DFT results

β-calcium nitride / r2SCAN / lattice parameter a 6.161 angstrom / c-axis lattice parameter 16.51 angstrom / mass per unit volume 2.721 g/cc / mean nearest-neighbour distance 2.402 angstrom / min. internuclear distance 2.402 angstrom; vs experiment: a = 6.199, c = 16.63 Å; Ca3N2 (cubic, Ia-3): density = 2.63 g/cm³ (X-ray)
Sr$_{4}$YTe$_{5}$(110) (I4/m, No. 87), 14.5 Å slab / r2SCAN / E$_{surf}$ 0.52 J m-2
Ni$_{7}$RuSi$_{12}$ (C222, No. 21) / r2SCAN / theoretical energy band gap 0.00 eV
Hf$_{3}$Te$_{2}$ (I4/mmm, No. 139) / HSE06+D3(BJ) / DOS within ~0.4 eV of E$_{F}$ 0.355 states/eV per atom
TiNi$_{3}$Zn$_{2}$(10$\bar{1}$0) (P$\bar{3}$m1, No. 164), 7.1 Å slab / LDA / DOS within ~0.2 eV of E$_{F}$ 0.758 states/eV per atom
ilmenite-type nickel titanium oxide, point defect $\mathrm{Se_{Ti}}$, 1 out of 8 / r2SCAN (remark: not the ground state) / lattice parameter a 5.029 angstrom / c-axis lattice parameter 13.90 angstrom / mean dopant-site bond length (CN = 6) 2.110 angstrom / per-atom volume change ΔV/V$_{0}$ 1.443 %
Sc$_{3}$NO$_{3}$ (P2$_{1}$/m, No. 11), point defect $\mathrm{C_{N}}$, 1 out of 4 / r2SCAN / net spin magnetic moment per cell 1 μ_B / largest on-site spin moment 0.510 μ_B
potassium hexafluoroosmate(V) (R$\bar{3}$, No. 148), neutral point defect $\mathrm{V_{F}}$, periodic cell with 24 atoms / BEEF-vdW / net spin magnetic moment per cell 8.001 μ_B / largest on-site spin moment 2.206 μ_B